[AM05] Li2MnSiSe4 (space group No. 121), (001) in-plane biaxial strain of +1.5%: total magnetic moment per atom = 0.62 μ_B/atom
[DFT-PBEsol] LiYbAg2Sb2 (space group No. 164), (0001)-plane biaxial strain: +3%, cell clamped out of plane (remark: doubtful: the average over energy may be far from the value at the Fermi level itself, and can even change the other way): DOS within ~0.2 eV of EF = 1.190 states/eV per atom
[DFT (LDA)] alpha-Sr2VO4 (space group No. 139): calculated energy band gap = 0.00 eV [experiment: Sr2VO4 (I4/mmm): band gap = 0.2 eV (film, optical conductivity)]
[EAM (force field)] Ti4FeCu3 (space group No. 123) (remark: without LO-TO splitting): top zone-centre optical mode = 259 cm⁻¹
[DFT-r2SCAN] Mg2Cd3Se4Te (space group Imm2) (remark: doubtful): orientationally averaged effective hole mass (harmonic average) = 0.417 mₑ
[BEEF-vdW] Ni3Sn4 (space group No. 164) (remark: doubtful: the average over energy may be far from the value at the Fermi level itself, and can even change the other way): DOS within ~0.2 eV of EF = 0.486 states/eV per atom
[HSE03] TaNbSe (space group No. 107) (remark: doubtful: it includes the strain energy of another functional's geometry): energy difference ΔE with respect to the P4mm arrangement having 54% dissimilar-atom pairs = -13.93 meV/atom
[DFT-PBEsol] P3-type NaVS2, uniaxial [11-20] strain of +2%, laterally clamped (remark: not the ground state): average nearest-neighbor distance ⟨dNN⟩ = 2.527 Å, min. S–1NN distance = 2.426 Å, longest S–X distance (X = first-shell neighbor) = 2.441 Å
[DFT-r2SCAN] MnNi2Mg3 (space group P4/mmm) (remark: not the ground state): crystal density = 4.431 g cm⁻³, average nearest-neighbor distance ⟨dNN⟩ = 2.669 Å, unit cell dimension a = 2.956 Å, c lattice constant = 10.52 Å, average distance from the Mg site to its first coordination shell = 2.811 Å
[vdW-DF2] MnB4 (space group Pnnm), +2.25% uniaxial strain along [100]: DOS within ~0.2 eV of EF = 0.185 states/eV per atom, degree of spin polarisation around EF = -21.22 %, highest spin moment of any atom = 0.531 μB
[DFT-PBEsol] Pd6Cd (space group No. 148): DOS within ~0.2 eV of EF = 1.009 states/eV per atom
[DFT-r2SCAN] Ni2AgSn (space group Ama2), at 2 GPa: DOS within ~0.2 eV of EF = 0.599 states/eV per atom
[DFT-r2SCAN] La4O3 (space group I4/mmm), +0.5% biaxial strain in the (001) plane: DOS within ~0.2 eV of EF = 0.671 states/eV per atom, elastic strain energy = 0.611 meV/atom, average of the two in-plane principal stresses (tension taken as positive) = 0.991 GPa
[DFT-HSE06] CdZn4Se4Te (space group No. 160), (0001) in-plane biaxial strain of +1%: unit cell dimension a = 4.175 Å, c lattice constant = 51.00 Å, crystal density = 5.288 g cm⁻³, average nearest-neighbor distance ⟨dNN⟩ = 2.514 Å, min. Se–1NN distance = 2.468 Å, longest Se–X distance (X = first-shell neighbor) = 2.636 Å
[DFT-r2SCAN] HfSnSSe3, atomically thin sheet (remark: doubtful: the gap is so narrow that the bands may be crossed or inverted): calculated lowest direct bandgap = 0.921 eV
[DFT-r2SCAN] CoAl2SeO8 (space group Cmmm), on the lattice of CoAl2TeO8: calculated energy band gap = 0.26 eV